Computed values

formula & space group & system & functional & remark & result & experiment \\
\hline
Hf2FeIn & P4/mmm & (110) surface, 6.4 Å film & HSE06 & doubtful & density of states within about 0.2 eV of the Fermi level 0.658 states/eV per atom & - \\
rhombohedral Ru5Ni2 & R-3m & (11-20) surface plane, 5.3-Å-thick slab & HSE03 & - & calculated band gap 0.00 eV & - \\
cubic FeSi2 & Fm-3m & (1 1 0) surface plane, 7.6-Å-thick slab & r2SCAN+rVV10 & - & work function 4.90 eV & FeSi2 (Cmce): work function = 4.7 eV (film, ultraviolet photoelectron spectroscopy) \\
hexagonal La3CoAl3Sn2 & P-62m & (10-10) surface plane, 6.4-Å-thick slab & PBEsol & doubtful & density of states within about 0.2 eV of the Fermi level 0.788 states/eV per atom & - \\